DFT results

DFT-PBE run on NbSe₂, sheet, uniaxial Δa/a_0 = +3%, with a the shortest lattice vector finished: density of states within about 0.2 eV of the Fermi level = 0.687 states/eV per atom, energy relative to the unstrained cell = 5.510 meV/atom, uniaxial stress, positive in tension = 1.827 N/m
PET-OMAD-S (machine-learned potential) run on TaTi₃Si₄ in Pmmm, +1.6% [100] uniaxial strain finished: volume = 14.6 Å³/atom
DFT-r2SCAN run on KBaF₃ in Pm-3m finished: mean electron mass = 0.65 m_e
DFT-PBEsol run on Tl₂Ge₂Cl₃Br₃ in P-4m2, at p = 1.5 GPa finished: volume = 27.8 Å³/atom
DFT-PBE run on GaAl₂ in P-3m1, +1.5% [0001] uniaxial strain finished: lowest optical phonon at the zone centre (negative if imaginary) = 58.61 cm⁻¹
DFT-PBE run on rutile SnO2 in P42/mnm finished: lowest optical phonon at the zone centre (negative if imaginary) = 109.9 cm⁻¹
DFT-PBEsol run on CoP in P6₃/mmc finished: theoretical band gap = 0.00 eV
DFT-PBE run on PtNiSi₂ in Pmn2₁, (001) plane strained biaxially by -3%, remaining dimensions unchanged finished: mean distance to the nearest neighbour = 2.330 Å, shortest distance from Pt to its first shell of neighbours = 2.327 Å, longest distance from Pt to its first shell of neighbours = 2.787 Å
DFT-PBE run on Ta₇Ni₆C₈ in P6/m finished: net moment = 0.00 μB/atom
GFN1-xTB (tight binding) run on diamond-cubic Ge finished: shear modulus (Hill average) = 33.27 GPa, Young's modulus (Hill average) = 86.06 GPa, elastic constant C11 = 104.4 GPa, elastic constant C12 = 51.96 GPa, elastic constant C44 = 39.01 GPa, Poisson's ratio (Hill average) = 0.293; vs measured: shear modulus 52 GPa (300 K, sqrt(C44(C11-C12)/2) from single-crystal constants), Young's modulus 130 GPa, C11 128.5 GPa (cubic, 298 K), C12 48.3 GPa (single crystal, 300 K), C44 68.16 GPa, Poisson's ratio 0.207 (isotropic average of measured elastic constants)
DFT-PBE run on NbTe₂, sheet finished: density of states within about 0.2 eV of the Fermi level = 1.047 states/eV per atom, mean in-plane Young's modulus of the sheet = 54.42 N/m
DFT-PBE run on HgSnCO in R3m finished: lattice constant a = 3.618 Å, lattice constant c = 18.20 Å, density = 8.387 g/cm³, mean distance to the nearest neighbour = 2.109 Å, shortest distance from Hg to its first shell of neighbours = 2.184 Å, longest distance from Hg to its first shell of neighbours = 2.421 Å
WC run on Fe₂PBr in R-3m (remark: doubtful) finished: density of states within about 0.2 eV of the Fermi level = 0.516 states/eV per atom, spin polarisation near the Fermi level = -65.71 %
DFT-PBEsol run on Cd₂HgF₆ in P-3m1 finished: lowest optical phonon at the zone centre (negative if imaginary) = 59.29 cm⁻¹, mean electronic relative permittivity = 3.213, long-wavelength refractive index (mean over directions) = 1.792
LDA (VWN) run on CaAl₂HfO₆ in P4/mmm finished: mean electron mass = 0.55 m_e
DFT-PBE run on AgSbV₂O₆ in R3 finished: net moment = 0.20 μB/atom
SCAN run on ferroelectric LiNbO₃ in R3c finished: volume = 10.7 Å³/atom; vs measured: volume 10.62 Å³/atom (293 K, diffraction)
DFT-PBEsol run on Pb₂BiTaO₆ in Amm2, (001) in-plane biaxial strain of +0.5% finished: hole mass (harmonic mean over directions) = 0.586 m_e, energy relative to the unstrained cell = 0.304 meV/atom, mean in-plane stress, positive in tension = 0.632 GPa
DFT-PBEsol run on HfZr₂SiO₈ in C2/m, -3% [100] uniaxial strain finished: hole mass (harmonic mean over directions) = 2.846 m_e, energy relative to the unstrained cell = 4.657 meV/atom, uniaxial stress, positive in tension = -4.244 GPa
r2SCAN+rVV10 run on K2NiF4-type Ca₂SiO₄ finished: theoretical band gap = 4.85 eV
DFT-PBE run on TaP in P-6m2, at p = 2.5 GPa finished: density of states within about 0.2 eV of the Fermi level = 0.149 states/eV per atom
MACE-MPA-0 (machine-learned potential) run on MnCo₂Pt₃Ni₂ in P4mm finished: shear modulus (Hill average) = 87.02 GPa, Young's modulus (Hill average) = 226.2 GPa, elastic constant C11 = 335.2 GPa, elastic constant C12 = 85.39 GPa, elastic constant C13 = 154.8 GPa, elastic constant C33 = 237.3 GPa
DFT-PBE run on K₂TaNbO₆ in P4mm finished: energy of formation = -2.61 eV/atom
GFN1-xTB (tight binding) run on WMo3S8 in P-6m2 (remark: doubtful: it relaxed to a cell whose proportions differ from the given one's by over 8%) finished: theoretical smallest direct gap = 0.900 eV
DFT-r2SCAN run on AlSb in F-43m, +2% biaxial strain in the (001) plane finished: density = 4.096 g/cm³, mean distance to the nearest neighbour = 2.696 Å, shortest distance from Sb to its first shell of neighbours = 2.696 Å, longest distance from Sb to its first shell of neighbours = 2.696 Å, strain normal to the (001) plane = -1.924 %; vs measured: unstrained AlSb (cubic, F-43m): density 4.26 g/cm³ (298 K)
DFT-PBE run on GeSnSSe in P4/mmm finished: volume = 24.1 Å³/atom
DFT-r2SCAN run on ordered HgSe₀.₅Te₀.₅ in P3m1 finished: energy of formation = -0.20 eV/atom
DFT (LDA) run on Zr₃GeO₈ in Pmmm finished: theoretical band gap = 0.96 eV
DFT-r2SCAN run on RuCo₃Si₈ in R-3m, at p = 2 GPa finished: change in volume = -1.000 %
DFT-PBEsol run on Fe2CO in R-3m, spins ferromagnetic finished: net moment = 0.96 μB/atom
DFT-r2SCAN run on ordered Ga₀.₅Al₀.₅Sb in Cm, -1.5% [010] uniaxial strain finished: energy relative to the unstrained cell = 1.886 meV/atom, uniaxial stress, positive in tension = -1.360 GPa
DFT-PBE run on dhcp Al, (0001) in-plane biaxial strain of +1% finished: density of states within about 0.2 eV of the Fermi level = 0.419 states/eV per atom, mean Fermi velocity = 12.92 10⁵ m/s, energy relative to the unstrained cell = 1.755 meV/atom, mean in-plane stress, positive in tension = 1.702 GPa